DFT results

monoclinic B4NP2As(010) slab (Cm), 6.1 Å thick layer / HSE06 hybrid DFT / ionisation energy: 6.14 eV
cubic InAgZr6 (Pm-3), substitutional gallium impurity at the indium site (GaIn), 1/4 substitution / vdW-DF2 (remark: doubtful: it includes the strain energy of another functional's geometry) / ΔE_sub: -0.45 eV
triclinic CuMn2As2O8(001) slab (P-1), 12.3 Å thick layer / HSE12 / computed electronic band gap: 3.51 eV
trigonal CdScCsBr6(11-20) slab (P312), 10.5 Å thick layer / DFT (PBEsol) / nearest-neighbor distance averaged over all atoms: 2.667 Å / slab thickness between the outermost nuclei: 10.65 Å / shortest interatomic contact: 2.454 Å
monoclinic AlPd8Fe2 (C2/m) / r2SCAN meta-GGA / average volume per atom: 14.4 Å^3/atom
rhombohedral Bi2Au3Na2Rb (R-3m) / SevenNet-l3i5+D3(BJ) (machine-learned potential) / elastic modulus C44: 17.20 GPa / VRH Poisson's ratio: 0.328 / longitudinal sound velocity vl (polycrystalline): 2.287 km s⁻¹ / speed of sound (shear waves, polycrystal): 1.158 km s⁻¹ / θD from the mean sound velocity: 129.1 K
MnNi5 (P-62m), (10-10) surface, 3.7 Å film / DFT (PBEsol) / density of states within about 0.2 eV of the Fermi energy: 1.434 states/eV per atom / spin polarisation of the electronic states near the Fermi level: -45.73 % / maximum site-projected spin moment: 3.139 Bohr magnetons
monoclinic Mg2Si2P3As (C2), substitutional sulfur impurity at the phosphorus site (SP) (site 1 of 2), with 4.17% sulfur / HSE06 hybrid DFT / computed maximum bandgap in the neighbourhood of the Fermi energy: 1.863 eV / computed HOMO-LUMO gap: 0.000 eV
rhombohedral Y8CGe3Te4 (R-3m), neutral tellurium vacancy (VTe) (site 2 of 2), 32-atom cell, μi = μi(pure element) / r2SCAN+rVV10 / defect formation enthalpy ΔHf: 4.03 eV
tetragonal WHfO4(100) slab (P4/nmm), 7.1 Å thick layer / r2SCAN meta-GGA (remark: doubtful: the cells may differ in a second way, such as a distortion that only some of them made, so their differences needn't come from the stated change) / work function: 3.54 eV
In2GaAs2Sb (P-3m1), (10-10) surface, 3.4 Å film / vdW-DF2 (remark: doubtful: it includes the strain energy of another functional's geometry) / surface energy γ: 0.35 J/m^2
CdZn3O4 (P21), F substituting for O (site 1 of 4), 1 in 16 / HSE06 hybrid DFT / computed maximum bandgap in the neighbourhood of the Fermi energy: 1.772 eV / computed HOMO-LUMO gap: 0.000 eV; vs experiment: CdZn3O4 (alloy, P63mc): band gap 2.46 eV (film, near-band-edge luminescence)
triclinic As14Au2Te19 (P1), widely separated impurity pair / r2SCAN+rVV10 / computed HOMO-LUMO gap: 0.000 eV
tetragonal Nb5Te4(101) slab (I4/m), 6.8 Å thick layer / DFT-LDA / density of states within about 0.2 eV of the Fermi energy: 0.681 states/eV per atom
monoclinic CrScNa2Se4 (P2/m) / r2SCAN meta-GGA / computed maximum bandgap in the neighbourhood of the Fermi energy: 0.887 eV / computed HOMO-LUMO gap: 0.887 eV
hexagonal Zn6Nb2Ti (P6/mmm) / TM (remark: doubtful: it includes the strain energy of another functional's geometry) / formation energy: -0.12 eV per atom
monoclinic Ti2HfGeO8 (Pm), neutral hafnium antisite on the titanium site (HfTi) (site 2 of 2), 24-atom cell, μi = μi(pure element) / DFT-LDA (remark: doubtful: it includes the strain energy of another functional's geometry) / defect formation enthalpy ΔHf: -0.84 eV
MgIrP (P21/c), (010) surface, 5.2 Å film / DFT-LDA / density of states within about 0.2 eV of the Fermi energy: 0.574 states/eV per atom
trigonal Ni2HfAs2 (P-3m1), neutral hafnium vacancy (VHf), 30-atom simulation cell / DFT (PBEsol) / density of states within about 0.4 eV of the Fermi energy: 0.634 states/eV per atom
Ti6Cr2C3N5 (P1), O substituting for N (site 4 of 5), 1 in 10 / r2SCAN meta-GGA / ΔE_sub: -1.75 eV
orthorhombic CoMoGe (Pnma) / DFT (PBEsol) / average volume per atom: 13.0 Å^3/atom
tetragonal FeGaN2 (P-4m2) / MACE-MPA-0 (machine-learned potential) / average volume per atom: 11.5 Å^3/atom
monoclinic CdAg2SiS3Se(010) slab (Cm), 11.7 Å thick layer / DFT (PBEsol) / electron affinity: 4.53 eV
orthorhombic PtLaMg2(010) slab (Cmcm), 10.3 Å thick layer / DFT (PBEsol) / density of states within about 0.2 eV of the Fermi energy: 0.677 states/eV per atom